PBEsol gives trigonal V2Nb in P-3m1, trigonal (remark: doubtful: it includes the strain energy of another functional's geometry) an E_f of 0.35 eV atom⁻¹. r²SCAN gives monoclinic sodium hydrogen selenate (NaHSeO4) in P21/c, monoclinic (remark: doubtful) a directional harmonic mean hole mass ⟨1/m_h*⟩⁻¹ of 6.452 m_0. PET-OMat-S (machine-learned potential) predicts that monoclinic ordered Hf0.25Zr0.5Ti0.25O2 in P2/m, monoclinic (+2% equibiaxial strain in (001)) has a strain energy per atom of 8.846 meV per atom and an average in-plane stress (tensile positive) of 5.688 GPa. PBE predicts that monoclinic Na2GeO2 in C2/c, monoclinic has an E_f of -1.24 eV atom⁻¹. rev-vdW-DF2 predicts that 2H-MoTe2 in P63/mmc (-1% biaxial strain in the (0001) plane) has a theoretical smallest valence-to-conduction band gap at the same k-point of 1.104 eV. When MoTe2 (P63/mmc) is measured, the smallest direct gap is 1.06 eV (roughly, as the A exciton's energy, at an unstated temperature, by spectroscopic ellipsometry, on exfoliated multilayer flakes). PBEsol gives trigonal Cd3BeSe3Te in P3m1, trigonal an elastic Debye temperature θ_D of 202.0 K. HSEsol predicts that Ga5BAs6 in P3m1 has a theoretical E_gap of 0.49 eV. mBJ gives monoclinic YLuTa2O8 in C2, monoclinic ((001) biaxial strain, ε_∥ = +2.4%, ε_⊥ = 0) a theoretical smallest valence-to-conduction band gap at the same k-point of 5.577 eV. PBE gives wurtzite magnesium oxide in P63mc, hexagonal (-1% equibiaxial strain in (10-10)) a strain energy per atom of 1.342 meV per atom and an average in-plane stress (tensile positive) of -1.601 GPa. PET-MAD-S 1.6 (machine-learned potential) gives rhombohedral ordered PbS0.5Se0.5 in R-3m, rhombohedral (+1.5% equibiaxial strain in (0001)) (remark: without LO-TO splitting) a highest optical phonon frequency at Γ of 186 cm⁻¹. r²SCAN predicts that Pt2Ru2GeSi3 in Pm (-1.5% biaxial strain in the (001) plane) (remark: doubtful) has a near-Fermi-level density of states (DOS, window half-width ≈ 0.2 eV) of 0.052 states/eV per atom. PBE predicts that monoclinic magnesium metagermanate (MgGeO3) in C2/m, monoclinic (+1.5% axial strain in the [100] direction) has an average electron effective mass of 0.34 m_0.